Simulation summary

Formula; Space group; System; Theory; Remark; Result; experiment
orthorhombic TaBiSr₂O₆; Pmm2; -; revPBE; -; E_form -2.29 eV per atom; -
tetragonal MoWGeSi₃; P4mm; +2.4% biaxial strain in the (001) plane; PBE; -; "a-axis length 3.332 Å; lattice constant c 15.83 Å; density 8.253 g/cm3; mean NN distance 2.605 Å; distance from silicon to the closest atom in its first coordination shell 2.564 Å; distance from silicon to the furthest atom in its first coordination sphere 2.743 Å"; -
B2 nickel monoaluminide; Pm3̄m; +2% uniaxial strain along [111]; LDA; without LO-TO splitting; maximum zone-center phonon frequency (no LO-TO splitting) 319 cm^-1; -
tetragonal Rb₂Ge₂Cl₃Br₃; P4̄m2; -; LDA; -; volume per atom 28.8 Å³/atom; -
monoclinic Sn₂In₃CuAg₂; Pm; -; PBEsol; -; volume per atom 21.5 Å³/atom; -
orthorhombic TiWHfN₃; Imm2; -; PET-OMat-S (machine-learned potential); without LO-TO splitting; maximum zone-center phonon frequency (no LO-TO splitting) 625 cm^-1; -
rhombohedral Lu₃GaO₆; R3; -; SevenNet-l3i5 (machine-learned potential); -; lowest q = 0 optical phonon frequency ν_opt (minus sign if imaginary) 107.7 cm^-1; -
HfTi3O8; Cmmm; -; GFN1-xTB (tight binding); doubtful; conduction-band effective mass 1.40 m0; -
In3AlSb3As; Pmmm; -; PBEsol; -; density of states within about 0.2 eV of the Fermi energy 0.507 states/eV per atom; -
ScTeCl; -; sheet, +1.2% uniaxial strain in its plane, at right angles to a shortest lattice vector; HSE06; -; computed smallest direct gap 3.143 eV; -
CaMg; Pm-3m; -; PBE; -; "density of states within about 0.4 eV of the Fermi energy 0.854 states/eV per atom; relative energy E_rel (reference: R3̄m ordering) -140.2 meV/atom"; -
BAs; P-6m2; -; GFN1-xTB (tight binding); -; "elastic stiffness c33 24.73 GPa; elastic stiffness c44 1.74 GPa"; -
trigonal Bi₂LaLi₃; P3̄m1; +2% biaxial strain in the (0001) plane; RPBE; -; lowest q = 0 optical phonon frequency ν_opt (minus sign if imaginary) 56.56 cm^-1; -
trigonal ZrHfS₄; P3̄m1; -1.6% biaxial strain in the (0001) plane; HSEsol; -; computed energy band gap 1.31 eV; -
monoclinic Cd₅Se₂Te₃; C2/m; -; r2SCAN; -; computed energy band gap 0.00 eV; CdSe0.4Te0.6 (alloy): band gap = 1.32 eV (minimum of gap versus composition)
YBCO (YBa2Cu3O7); -; +2% uniaxial strain along [100]; PBEsol; -; volume per atom 13.2 Å³/atom; unstrained YBa2Cu3O7 (Pmmm): volume = 13.33 Å³/atom (diffraction)
CsCuCl2; Cmcm; -; r2SCAN; -; computed smallest direct gap 2.450 eV; -
β-Li3N; P63/mmc; -; HSE06@PBE; -; computed smallest direct gap 3.352 eV; -
CuSe; P42/mmc; -; AM05; -; "density of states within about 0.2 eV of the Fermi energy 0.337 states/eV per atom; ⟨v_F⟩ 7.652 10⁵ m/s"; -
2H-SiGe; -; -; HSE03; -; computed energy band gap 0.87 eV; Si0.5Ge0.5 (alloy, amorphous): optical gap = 1.43 eV (film, hydrogenated a-Si,Ge:H, about 50 at.% Ge, magnetron sputtered, Tauc plot)
indium(II) selenide; -; sheet, +1% biaxial strain in its plane; PBE; -; valence band maximum below the vacuum level 5.90 eV; -
rhombohedral sodium metaniobate; R3c; -; B3LYP; -; computed energy band gap 4.54 eV; NaNbO3 (perovskite, Pbcm): band gap = 3.3 eV
W6C5; C2/m; -; PET-OMat-S (machine-learned potential); -; bulk modulus K 349 GPa; -
alpha-quartz SiO2; P3121; -0.75% biaxial strain in the (0001) plane; rigid-ion Morse (force field); -; volume per atom 12.5 Å³/atom; unstrained SiO2 (P3121): volume = 12.58 Å³/atom (diffraction)
cubic dilithium oxide; Fm3̄m; +3.6% biaxial strain in the (001) plane; r2SCAN+D3(BJ); doubtful; lowest q = 0 optical phonon frequency ν_opt (minus sign if imaginary) 427.7 cm^-1; -
rhombohedral LaKNBr; R3m; -; rVV10; doubtful: it includes the strain energy of another functional's geometry; E_form -1.51 eV per atom; -
monoclinic copper dibromide; C2/m; -0.8% biaxial strain in the (001) plane; r2SCAN+D3(BJ); -; computed energy band gap 0.00 eV; -
rhombohedral Sn₂GeSiO₈; R3m; -; r2SCAN; -; computed smallest direct gap 3.226 eV; -
rhombohedral calcium carbodiimide; R3̄m; -; SCAN; -; volume per atom 14.4 Å³/atom; volume = 14.54 Å³/atom (diffraction)
MnTe; P63/mmc; at 2 GPa; SCAN; doubtful; density of states within about 0.2 eV of the Fermi energy 0.098 states/eV per atom; -
CaF2-type cobalt disilicide; -; +2% uniaxial strain along [111], other dimensions held; PBE; -; "density of states within about 0.2 eV of the Fermi energy 0.363 states/eV per atom; ⟨v_F⟩ 7.130 10⁵ m/s; energy difference ΔE with respect to the unstrained lattice 4.467 meV/atom; longitudinal stress in uniaxial tension (+) or compression (−) 5.519 GPa"; -
trigonal LiCsSO; P3m1; -; PBE; -; "density 2.982 g/cm3; mean NN distance 2.166 Å; a-axis length 4.840 Å; lattice constant c 10.31 Å; avg. 1NN shell distance (Cs site) 3.231 Å"; -